According to r2SCAN+rVV10, Y₄CN₂ (R3̄m, #166) has a volume of 18 A^3/atom.

At the r2SCAN level, BiGaO₃ (P1, #1) shows a net spin moment of 0.0 μB per atom.

At the r2SCAN level, Ta2MoN5 (C2) shows a mass per unit volume of 8.97 g/cm^3, an energy relative to the most stable decomposition products of 108 meV per atom and a cohesive energy of 6.59 eV atom⁻¹.

At the r2SCAN level, tricalcium silicate (P6₃mc, #186) shows a volume of 14 A^3/atom. As measured, Ca3SiO5 (Cm) has a volume of 13.36 Å³/atom (diffraction).

At the r2SCAN+rVV10 level, KBa₄Bi₃O (I4/mcm, #140) shows a G of 18 GPa and a Young's modulus of elasticity of 44 GPa.

At the r2SCAN+U+rVV10 level, Sn₃VO₅ (C2/m, #12) (remark: the magnetic order is undecided) shows a maximum local moment m_max of 0.71 μ_B, a magnetization of 0.00 T and a lowest energy among non-FM spin configurations, referenced to FM of 0.0 meV per magnetic atom.

At the r2SCAN level, Ti₃Ta₃Mn₆Ge₅Si (Amm2, #38) shows an energy relative to the most stable decomposition products of 17 meV per atom and a density of states at the Fermi level of 0.37 per eV per atom.

At the r2SCAN+U level, Sr₆BiFe(BO₃)₆ (R3̄, #148) shows a G of 44 GPa and a Young's modulus of elasticity of 113 GPa.